Computed values

ZnTl2F4 (space group I4/mmm), +2% biaxial strain in the (001) plane; DFT (r2SCAN); median optical transition energy 7.802 eV; strain energy per atom 2.902 meV atom⁻¹; average of the two in-plane principal stresses (tension taken as positive) 1.547 GPa
ZnPd2CoSc4 (space group R-3m); r2SCAN+rVV10; average DOS within approximately ±0.2 eV of the Fermi level 0.564 states/eV per atom
Ag4Ni3Sr2 (space group Fmmm); DFT (r2SCAN) (remark: doubtful: it includes the strain energy of another functional's geometry); ΔH_f 0.0 eV atom⁻¹
AsCu3 (space group Pm-3m); DFT-PBEsol (remark: doubtful); mean carrier speed at the Fermi energy 9.182 10⁵ m/s
InCo2MnN (space group P4/mmm); DFT-PBEsol; average volume per atom 11 Å³ per atom
Bi4Pt4Zr2Hf (space group Fmm2); hybrid DFT (HSE06); calculated energy band gap 0.5 eV
PbAgSr (space group P-62m); vdW-DF2; average volume per atom 32 Å³ per atom
L12 Cu3Pd, +2% uniaxial strain along [001]; DFT-PBEsol; average volume per atom 12 Å³ per atom [measured: unstrained Cu3Pd (Pm-3m): volume = 12.56 Å³/atom (diffraction)]
In2GaSb3 (space group C2/m), C2/m order; HSE12s; calculated energy band gap 0.0 eV
Al3Co2Fe3 (space group R3m), at 3 GPa; DFT (r2SCAN) (remark: doubtful); magnetization M 0.5 μ_B/atom
Cs3RbOCl2 (space group Immm); DFT (r2SCAN); average volume per atom 39 Å³ per atom
AlAu4Ag4 (space group Cm), -1% biaxial strain in the (001) plane; DFT (r2SCAN); calculated energy band gap 0.0 eV